Calculations on 2H-GaSb (-0.5% biaxial strain in the (0001) plane) with PBEsol yield a volume of 28.3 Å³ per atom.
With PBE, we obtain for WMoCuAl$_5$ [P4/mmm, #123] (-1.5% biaxial strain in the (110) plane) a strain normal to the (110) plane of 0.465 %.
Measurements on SiO2 (P42/mnm) find a formation enthalpy of -874.4 kJ/mol (stishovite, 298 K). With WC, we obtain for stishovite (SiO2) [P42/mnm] (remark: doubtful: it includes the strain energy of another functional's geometry) an energy of formation of -2.77 eV per atom.
Calculations on InGa$_2$P$_2$As [Imm2, #44] (-1.2% uniaxial strain along [100]) with PBE yield a calculated band gap of 0.75 eV.
With PBEsol, we obtain for ordered Sn$_{0.25}$Ge$_{0.25}$Si$_{0.5}$O$_2$ [Cmm2, #35] a hole mass (harmonic mean over directions) of 1.377 m_e.
Calculations on TaNbO$_5$ [Pm, #6] (+1.6% biaxial strain in the (001) plane) with PBEsol (remark: doubtful) yield a hole mass (harmonic mean over directions) of 2.202 m_e.
With vdW-DF-cx, we obtain for hexagonal Laves phase TaCr$_2$ (at 20 GPa) a calculated band gap of 0.00 eV.
Calculations on Fe2OSe [Cmmm] (+2% biaxial strain in the (001) plane) with PBEsol (remark: doubtful) yield an energy relative to the unstrained cell of 5.564 meV/atom.
Calculations on ordered Mg$_{0.5}$Zn$_{0.5}$O [R-3m, #166] (+1.5% uniaxial strain along [0001]) with PBE yield a static permittivity of 19.2.
With PBE, we obtain for a sheet of Sn2SSe3 an ionization potential of 6.05 eV.
With PBEsol, we obtain for Ta$_4$GaTe$_4$Se$_4$ [F-43m, #216] an energy of formation of -0.59 eV per atom.
With r2SCAN, we obtain for Nd$_2$CuO$_4$ [I4/mmm, #139] (-1.5% biaxial strain in the (001) plane) a net moment of 0.82 μB per atom.
With PBEsol, we obtain for AgP2 [P21/c] a calculated smallest direct gap of 0.643 eV.
Calculations on Be$_5$ZnO$_6$ [Cm, #8] with r2SCAN (remark: doubtful: it includes the strain energy of another functional's geometry) yield an energy of formation of -2.67 eV per atom.
With PBEsol, we obtain for Y$_3$GaAl$_4$O$_{12}$ [R3, #146] (on the lattice of In3GaAl4O12) a hole mass (harmonic mean over directions) of 1.691 m_e.
Calculations on Al$_6$N$_5$As [P3m1, #156] with SevenNet-0 (machine-learned potential) (remark: doubtful: it relaxed to a cell whose proportions differ from the given one's by over 8%) yield a lowest optical phonon at the zone centre (negative if imaginary) of 59.83 cm⁻¹.
Calculations on CuAlAsBr [I2$_1$2$_1$2$_1$, #24] (-0.8% biaxial strain in the (001) plane) with PET-OMAD-S (machine-learned potential) yield a volume of 23.0 Å³ per atom.
Calculations on D022 TiAl$_3$ (at 6 GPa) with PBEsol yield a volume of 14.8 Å³ per atom.
Calculations on BaSi$_6$N$_8$ [Imm2, #44] (+5.4% shear strain between [001] and [010]) with r2SCAN yield a hole mass (harmonic mean over directions) of 1.707 m_e, an energy relative to the unstrained cell of 9.199 meV/atom and a shear stress of 4.567 GPa.
In experiments on NiTi (P21/m), the volume is 13.70 Å³/atom (diffraction). Calculations on NiTi [R-3m, #166] with LDA yield a volume of 12.8 Å³ per atom.
Calculations on La2CoO4 [Cmce] (started as Cmc21) with TPSS (remark: doubtful: it includes the strain energy of another functional's geometry) yield an energy relative to the I4/mmm structure of -0.73 meV/atom.
With PBE, we obtain for Mn$_2$FePd$_3$ [Pmmm, #47] (remark: not the ground state) a density of states within about 0.2 eV of the Fermi level of 0.706 states/eV per atom, a spin polarisation near the Fermi level of -57.87 % and a largest spin moment on one atom of 3.643 μB.
In experiments on Fe3Sn (P63/mmc), the net moment is 1.7 μB/atom (at 2 K, by SQUID magnetometry, on a single crystal). With PBEsol, we obtain for Fe$_3$Sn [Fm-3m, #225] a net moment of 1.53 μB per atom.
With PET-OMat-S (machine-learned potential), we obtain for Hf2NbCN2 [I4mm] a bulk modulus of 257 GPa.
With PBE, we obtain for Ba$_2$BiTaO$_6$ [Pmm2, #25] a mean electron mass of 1.09 electron masses.
Calculations on ZrSeTe [P6$_3$mc, #186] with PBE+D3(BJ) yield a density of 6.118 g/cm³, a mean distance to the nearest neighbour of 2.764 Å, a lattice constant a of 3.765 Å, a lattice constant c of 13.16 Å and a mean distance from the Zr site to its 6 nearest neighbours of 2.805 Å.
Calculations on FeIrMn$_2$ [Fm-3m, #225] (-0.5% uniaxial strain along [001]) with PBEsol yield a net moment of 1.76 μB per atom.
Calculations on Sn4S5Se3 [Cm] (Cm order with 50% unlike pairs) with LDA yield a volume of 23.3 Å³ per atom.
Calculations on TaVSe$_5$ [I4mm, #107] (at 4.5 GPa) with r2SCAN yield a density of states within about 0.2 eV of the Fermi level of 0.567 states/eV per atom.
Calculations on TiWAl$_6$ [C2/m, #12] (+1.5% uniaxial strain along [010]) with WC yield a density of states within about 0.2 eV of the Fermi level of 0.291 states/eV per atom.
Calculations on Si3P4 [P63] with PBE (remark: doubtful: the gap is so narrow that the bands may be inverted) yield a hole mass (harmonic mean over directions) of 0.524 m_e.
With MACE-MPA-0+D3(BJ) (machine-learned potential), we obtain for ordered Sn$_{0.2}$Si$_{0.8}$C [R3m, #160] an energy of formation of -0.03 eV per atom.